{"compound": "WSiC2", "space_group": "R3m", "system": "(11-20) surface, 4.6 Å film", "method": "DFT (PBEsol)", "work function Φ [eV]": 4.66}
{"compound": "WMoVS6", "space_group": "#8", "system": "ultrathin sheet, 2L", "method": "vdW-DF-cx", "work function Φ [eV]": 5.84}
{"compound": "RuAl", "system": "(110)-oriented slab, ~11 Å thick, outermost Al replaced by Ti", "method": "DFT (PBE)", "work function Φ [eV]": 4.71}
{"compound": "RuAsP (100)", "space_group": "#31", "system": "slab thickness = 4.4 Å", "method": "HSE06 hybrid DFT", "remark": "doubtful: the step to a band edge, which was taken from another method's bands, may not hold here", "work function Φ [eV]": 4.59}
{"compound": "Ni3Zn2Sn2 (001)", "space_group": "#12", "system": "slab thickness = 9.4 Å", "method": "DFT (PBEsol)", "work function Φ [eV]": 4.37}
{"compound": "alpha-La (0001)", "system": "slab thickness = 9.1 Å", "method": "revPBE", "work function Φ [eV]": 2.96, "measured": "La (P63/mmc): work function 3.3 eV (thermal work function)"}
{"compound": "CrSb2 (010)", "space_group": "#58", "system": "slab thickness = 10.1 Å", "method": "DFT (PBEsol)", "work function Φ [eV]": 4.61}
{"compound": "TiNbAlC", "space_group": "P63mc", "system": "(11-20) surface, 7.7 Å film", "method": "r2SCAN meta-GGA", "work function Φ [eV]": 3.35}
{"compound": "B2 RuZr", "space_group": "Pm-3m", "system": "(110) surface, 6.9 Å film", "method": "DFT (PBEsol)", "work function Φ [eV]": 4.40}
{"compound": "BaSnGe2 (001)", "space_group": "#63", "system": "slab thickness = 10.4 Å", "method": "DFT-LDA", "work function Φ [eV]": 3.82}
{"compound": "Heusler TiAlRu2", "space_group": "Fm-3m", "system": "(110) surface, 6.4 Å film", "method": "DFT (PBEsol)", "work function Φ [eV]": 4.71}
{"compound": "orthorhombic NiGe", "space_group": "Pnma", "system": "(010) surface, 5.2 Å film", "method": "vdW-DF-cx", "work function Φ [eV]": 4.38}
{"compound": "SiC2 (10-11)", "space_group": "#164", "system": "slab thickness = 11.9 Å", "method": "rev-vdW-DF2", "work function Φ [eV]": 4.64}
{"compound": "Pd", "space_group": "Fm-3m", "system": "(110) surface, 11.0 Å film", "method": "r2SCAN meta-GGA", "work function Φ [eV]": 4.74, "measured": "work function 5.2 eV ((110) face)"}
{"compound": "Bi4S3Te3", "system": "As substituting for S (3-fold site) in a sheet, 1 in 6", "method": "LAK", "remark": "doubtful", "work function Φ [eV]": 5.85}
{"compound": "Cu", "space_group": "Fm-3m", "system": "(111) surface, 6.2 Å film", "method": "r2SCAN meta-GGA", "work function Φ [eV]": 4.79, "measured": "work function 4.85 eV ((111) face)"}
{"compound": "Nb4CrN5 (110)", "space_group": "#139", "system": "slab thickness = 8.6 Å", "method": "DFT (PBEsol)", "remark": "not the ground state", "work function Φ [eV]": 3.24}
{"compound": "FeNiB2 (100)", "space_group": "#31", "system": "slab thickness = 9.2 Å", "method": "RPBE", "remark": "doubtful", "work function Φ [eV]": 4.80}
{"compound": "YIr2Si2 (100)", "space_group": "#139", "system": "slab thickness = 10.0 Å", "method": "DFT-LDA", "work function Φ [eV]": 4.65}
{"compound": "NaCl-type ScS (110)", "system": "slab thickness = 3.6 Å", "method": "DFT (PBEsol)", "work function Φ [eV]": 3.16}
{"compound": "Co", "system": "(001)-oriented slab, ~10 Å thick, outermost Co replaced by Pt", "method": "DFT (PBEsol)", "work function Φ [eV]": 5.54}
{"compound": "BiSb3O4Br4", "system": "silicon dopant on an antimony site (site 2 of 2) in a sheet, 1 out of 6", "method": "r2SCAN meta-GGA", "remark": "doubtful", "work function Φ [eV]": 4.58}
{"compound": "LaSn2", "space_group": "Cmmm", "system": "(100) surface, 9.1 Å film", "method": "DFT (PBEsol)", "work function Φ [eV]": 3.54}
{"compound": "GeSb2S2Te2", "space_group": "R3m", "system": "sheet, 2 layers", "method": "HSE06 hybrid DFT", "remark": "doubtful: the step to a band edge, which was taken from another method's bands, may not hold here", "work function Φ [eV]": 3.62}
{"compound": "white tin (Sn)", "system": "(001) surface, slab thickness = 12.1 Å", "method": "DFT (PBE)", "work function Φ [eV]": 4.05, "measured": "Sn (I41/amd): work function 4.4 eV (W0 in W = W0 + alpha T, extrapolated to 0 K, thermionic emission)"}
{"compound": "NiAs-type SnCu (10-10)", "system": "slab thickness = 10.7 Å", "method": "r2SCAN meta-GGA", "work function Φ [eV]": 4.51}
{"compound": "Ni3In2Bi2 (001)", "space_group": "#12", "system": "slab thickness = 15.4 Å", "method": "DFT (PBE)", "work function Φ [eV]": 3.83}
{"compound": "CaSb2 (010)", "space_group": "#11", "system": "slab thickness = 8.6 Å", "method": "WC", "remark": "doubtful", "work function Φ [eV]": 3.55}
{"compound": "MoReS2Te2", "space_group": "#8", "system": "ultrathin sheet, 1 monolayer", "method": "PBE+rVV10L", "remark": "doubtful", "work function Φ [eV]": 4.05}
{"compound": "NbW2S3Se3", "system": "neutral Se vacancy (next to 3 W) in a sheet, 27-atom cell", "method": "optB88-vdW", "work function Φ [eV]": 5.75}
{"compound": "InSb", "system": "(100)-oriented slab, ~12 Å thick, outermost Sb replaced by P", "method": "RPBE", "work function Φ [eV]": 4.17}
{"compound": "IrO2", "space_group": "P42/mnm", "system": "(001) surface, 4.8 Å film", "method": "DFT (PBE)", "work function Φ [eV]": 4.89}